When LiCoO2 (R-3m) is measured, the thermal conductivity is 4 W/(m K) (polycrystal, 280 K, steady-state).
Task: estimate the PET-OMAD-S+D3(BJ) (machine-learned potential) result for O3-lithium cobalt oxide.
Answer: average lattice thermal conductivity at 300 K 34.01 W m⁻¹ K⁻¹, lattice thermal conductivity perpendicular to the c axis at 300 K 46.77 W m⁻¹ K⁻¹, lattice thermal conductivity κ_L along c at 300 K 8.485 W m⁻¹ K⁻¹ and directionally averaged lattice thermal conductivity at 300 K without isotope scattering 35.02 W m⁻¹ K⁻¹

As measured, unstrained LiF (Fm-3m) has a thermal conductivity of 0.113 W/(cm K) (single crystal, at 273 or 293 K) and a thermal conductivity of 10 W/(m K) (single crystal, 273 K). As measured, unstrained LiF (cubic, Fm-3m) has a thermal conductivity of 11.3 W/(m K).
Q: What does PET-MAD-S 1.6 (machine-learned potential) give for LiF (lithium fluoride) (space group Fm-3m, No. 225) (-2% biaxial strain in the (111) plane)?
A: The average lattice thermal conductivity at 300 K is 18.44 W m⁻¹ K⁻¹, the lattice thermal conductivity perpendicular to the c axis at 300 K is 18.15 W m⁻¹ K⁻¹, the lattice thermal conductivity κ_L along c at 300 K is 19.00 W m⁻¹ K⁻¹ and the directionally averaged lattice thermal conductivity at 300 K without isotope scattering is 18.60 W m⁻¹ K⁻¹.

Task: estimate the PET-OMAD-S+D3(BJ) (machine-learned potential) result for PbFCl-type CaFCl (at 2 GPa).
Answer: average lattice thermal conductivity at 300 K 5.588 W m⁻¹ K⁻¹, lattice thermal conductivity perpendicular to the c axis at 300 K 6.431 W m⁻¹ K⁻¹, lattice thermal conductivity κ_L along c at 300 K 3.902 W m⁻¹ K⁻¹ and directionally averaged lattice thermal conductivity at 300 K without isotope scattering 5.705 W m⁻¹ K⁻¹

Q: What does PET-OMAD-S (machine-learned potential) give for SrZn2N2 (space group P-3m1)?
A: The average lattice thermal conductivity at 300 K is 8.649 W m⁻¹ K⁻¹, the lattice thermal conductivity perpendicular to the c axis at 300 K is 8.492 W m⁻¹ K⁻¹, the lattice thermal conductivity κ_L along c at 300 K is 8.963 W m⁻¹ K⁻¹ and the directionally averaged lattice thermal conductivity at 300 K without isotope scattering is 8.875 W m⁻¹ K⁻¹.

In the lab, SiO2 (P42/mnm) shows a thermal conductivity of 80 W/(m K) (single crystal, 295 K, time-domain thermoreflectance).
Task: estimate the PET-MAD-S 1.6 (machine-learned potential) result for stishovite (silica) (space group P42/mnm, No. 136).
Answer: average lattice thermal conductivity at 300 K 74.06 W m⁻¹ K⁻¹, lattice thermal conductivity perpendicular to the c axis at 300 K 58.71 W m⁻¹ K⁻¹, lattice thermal conductivity κ_L along c at 300 K 104.8 W m⁻¹ K⁻¹ and directionally averaged lattice thermal conductivity at 300 K without isotope scattering 75.58 W m⁻¹ K⁻¹

When unstrained CaCO3 (calcite, R-3c) is measured, the thermal conductivity is 4.5 W/(m K) (ceramic, 298 K), the thermal conductivity is 3.473 W/(m K) (in the basal plane, 273 K) and the thermal conductivity is 5.5 W/(m K) (along c, 273 K).
Task: estimate the PET-OMAD-S (machine-learned potential) result for calcite (calcium carbonate) (+1.5% uniaxial strain along [0001]).
Answer: average lattice thermal conductivity at 300 K 2.985 W m⁻¹ K⁻¹, lattice thermal conductivity perpendicular to the c axis at 300 K 2.908 W m⁻¹ K⁻¹, lattice thermal conductivity κ_L along c at 300 K 3.138 W m⁻¹ K⁻¹ and directionally averaged lattice thermal conductivity at 300 K without isotope scattering 3.000 W m⁻¹ K⁻¹

Q: What does PET-OMat-S (machine-learned potential) give for Al3InP4 (space group P-4m2, No. 115)?
A: The average lattice thermal conductivity at 300 K is 28.60 W m⁻¹ K⁻¹, the lattice thermal conductivity perpendicular to the c axis at 300 K is 34.79 W m⁻¹ K⁻¹, the lattice thermal conductivity κ_L along c at 300 K is 16.22 W m⁻¹ K⁻¹ and the directionally averaged lattice thermal conductivity at 300 K without isotope scattering is 28.65 W m⁻¹ K⁻¹.

As measured, FeS2 (Pa-3) at ambient pressure has a thermal conductivity of 47.8 W/(m K) (single crystal, 295 K).
Q: What does PET-OMAD-S (machine-learned potential) give for marcasite iron disulfide (at 5 GPa)?
A: The average lattice thermal conductivity at 300 K is 76.92 W m⁻¹ K⁻¹ and the directionally averaged lattice thermal conductivity at 300 K without isotope scattering is 82.61 W m⁻¹ K⁻¹.

Q: What does PET-OMAD-S (machine-learned potential) give for delafossite copper indium oxide (space group R-3m, No. 166)?
A: The average lattice thermal conductivity at 300 K is 15.54 W m⁻¹ K⁻¹, the lattice thermal conductivity perpendicular to the c axis at 300 K is 12.52 W m⁻¹ K⁻¹, the lattice thermal conductivity κ_L along c at 300 K is 21.58 W m⁻¹ K⁻¹ and the directionally averaged lattice thermal conductivity at 300 K without isotope scattering is 15.79 W m⁻¹ K⁻¹.

Q: What does DFT-PBEsol give for antifluorite lithium selenide (space group Fm-3m, No. 225)?
A: The average lattice thermal conductivity at 300 K is 11.10 W m⁻¹ K⁻¹ and the directionally averaged lattice thermal conductivity at 300 K without isotope scattering is 12.13 W m⁻¹ K⁻¹.

As measured, ZnS (F-43m) at ambient pressure has a thermal conductivity of 27 W/(m K) (m-ZnS grade).
Task: estimate the DFT-PBEsol result for cubic zinc sulfide (at 3 GPa).
Answer: average lattice thermal conductivity at 300 K 45.35 W m⁻¹ K⁻¹ and directionally averaged lattice thermal conductivity at 300 K without isotope scattering 54.38 W m⁻¹ K⁻¹

Measurements on AlP (F-43m) find a thermal conductivity of 0.9 W/(cm K) (zincblende).
Q: What does PET-OMAD-S+D3(BJ) (machine-learned potential) give for zinc-blende AlP (space group F-43m)?
A: The average lattice thermal conductivity at 300 K is 89.00 W m⁻¹ K⁻¹ and the directionally averaged lattice thermal conductivity at 300 K without isotope scattering is 89.00 W m⁻¹ K⁻¹.

Q: What does PET-OMAD-S (machine-learned potential) give for K3OI (space group Pm-3m) (at 4 GPa)?
A: The average lattice thermal conductivity at 300 K is 1.260 W m⁻¹ K⁻¹ and the directionally averaged lattice thermal conductivity at 300 K without isotope scattering is 1.265 W m⁻¹ K⁻¹.

In experiments on SrCl2 (Fm-3m), the thermal conductivity is 2.3 W/(m K) (300 K).
Task: estimate the PET-OMat-S (machine-learned potential) result for fluorite-type strontium chloride (space group Fm-3m, No. 225).
Answer: average lattice thermal conductivity at 300 K 1.955 W m⁻¹ K⁻¹ and directionally averaged lattice thermal conductivity at 300 K without isotope scattering 1.964 W m⁻¹ K⁻¹

Q: What does PET-OMAD-S (machine-learned potential) give for Be2TeS (space group P-4m2, No. 115)?
A: The average lattice thermal conductivity at 300 K is 54.25 W m⁻¹ K⁻¹, the lattice thermal conductivity perpendicular to the c axis at 300 K is 62.19 W m⁻¹ K⁻¹, the lattice thermal conductivity κ_L along c at 300 K is 38.39 W m⁻¹ K⁻¹ and the directionally averaged lattice thermal conductivity at 300 K without isotope scattering is 66.87 W m⁻¹ K⁻¹.

As measured, unstrained ZnSe (F-43m) has a thermal conductivity of 18 W/(m K) (300 K, CVD material) and a thermal conductivity of 0.19 W/(cm K) (300 K, lattice part). As measured, unstrained ZnSe (cubic, F-43m) has a thermal conductivity of 18 W/(m K) (single crystal).
Q: What does DFT-PBEsol give for zinc-blende ZnSe (+0.8% biaxial strain in the (001) plane)?
A: The average lattice thermal conductivity at 300 K is 18.49 W m⁻¹ K⁻¹, the lattice thermal conductivity perpendicular to the c axis at 300 K is 18.89 W m⁻¹ K⁻¹, the lattice thermal conductivity κ_L along c at 300 K is 17.71 W m⁻¹ K⁻¹ and the directionally averaged lattice thermal conductivity at 300 K without isotope scattering is 19.46 W m⁻¹ K⁻¹.

Task: estimate the PET-MAD-S 1.6+D3(BJ) (machine-learned potential) result for Al2GaP3 (space group P3m1, No. 156).
Answer: average lattice thermal conductivity at 300 K 53.37 W m⁻¹ K⁻¹, lattice thermal conductivity perpendicular to the c axis at 300 K 60.47 W m⁻¹ K⁻¹, lattice thermal conductivity κ_L along c at 300 K 39.17 W m⁻¹ K⁻¹ and directionally averaged lattice thermal conductivity at 300 K without isotope scattering 54.71 W m⁻¹ K⁻¹

Q: What does PET-OMAD-S (machine-learned potential) give for normal spinel magnesium orthostannate?
A: The average lattice thermal conductivity at 300 K is 26.17 W m⁻¹ K⁻¹ and the directionally averaged lattice thermal conductivity at 300 K without isotope scattering is 27.45 W m⁻¹ K⁻¹.

As measured, SnS2 (P-3m1) has a thermal conductivity of 3.45 W/(m K) (nanostructure, 16 nm, in the basal plane, 295 K, microfabricated thermoelectric measurement platform).
Q: What does PET-OMat-S (machine-learned potential) give for SnS2 (space group I-42d) (remark: doubtful: it relaxed to a cell whose proportions differ from the given one's by over 8%)?
A: The average lattice thermal conductivity at 300 K is 2.009 W m⁻¹ K⁻¹, the lattice thermal conductivity perpendicular to the c axis at 300 K is 1.914 W m⁻¹ K⁻¹, the lattice thermal conductivity κ_L along c at 300 K is 2.201 W m⁻¹ K⁻¹ and the directionally averaged lattice thermal conductivity at 300 K without isotope scattering is 2.030 W m⁻¹ K⁻¹.

Q: What does PET-OMAD-S (machine-learned potential) give for LiBSiO4 (space group I-4, No. 82)?
A: The average lattice thermal conductivity at 300 K is 21.12 W m⁻¹ K⁻¹, the lattice thermal conductivity perpendicular to the c axis at 300 K is 21.94 W m⁻¹ K⁻¹, the lattice thermal conductivity κ_L along c at 300 K is 19.49 W m⁻¹ K⁻¹ and the directionally averaged lattice thermal conductivity at 300 K without isotope scattering is 21.53 W m⁻¹ K⁻¹.

Q: What does PET-OMat-S (machine-learned potential) give for K4BeP2 (space group R-3m)?
A: The average lattice thermal conductivity at 300 K is 1.122 W m⁻¹ K⁻¹, the lattice thermal conductivity perpendicular to the c axis at 300 K is 1.089 W m⁻¹ K⁻¹, the lattice thermal conductivity κ_L along c at 300 K is 1.190 W m⁻¹ K⁻¹ and the directionally averaged lattice thermal conductivity at 300 K without isotope scattering is 1.124 W m⁻¹ K⁻¹.

Measurements on PbS (Fm-3m) find a thermal conductivity of 2.5 W/(m K) (300 K, experimental lattice conductivity quoted from El-Sharkawy 1983).
Task: estimate the DFT-PBEsol result for galena (lead sulfide).
Answer: average lattice thermal conductivity at 300 K 1.986 W m⁻¹ K⁻¹ and directionally averaged lattice thermal conductivity at 300 K without isotope scattering 1.988 W m⁻¹ K⁻¹

When unstrained C (Fd-3m) is measured, the thermal conductivity is 2200 W/(m K) (300 K). When unstrained C (diamond, Fd-3m) is measured, the thermal conductivity is 2000 W/(m K) (293 K).
Q: What does PET-MAD-S 1.6 (machine-learned potential) give for C (space group Fd-3m) (+1% biaxial strain in the (001) plane)?
A: The average lattice thermal conductivity at 300 K is 2069 W m⁻¹ K⁻¹, the lattice thermal conductivity perpendicular to the c axis at 300 K is 2077 W m⁻¹ K⁻¹, the lattice thermal conductivity κ_L along c at 300 K is 2054 W m⁻¹ K⁻¹ and the directionally averaged lattice thermal conductivity at 300 K without isotope scattering is 2891 W m⁻¹ K⁻¹.

Q: What does PET-OMat-S+D3(BJ) (machine-learned potential) give for BAl2As3 (space group P3m1, No. 156)?
A: The average lattice thermal conductivity at 300 K is 32.00 W m⁻¹ K⁻¹, the lattice thermal conductivity perpendicular to the c axis at 300 K is 34.40 W m⁻¹ K⁻¹, the lattice thermal conductivity κ_L along c at 300 K is 27.20 W m⁻¹ K⁻¹ and the directionally averaged lattice thermal conductivity at 300 K without isotope scattering is 32.16 W m⁻¹ K⁻¹.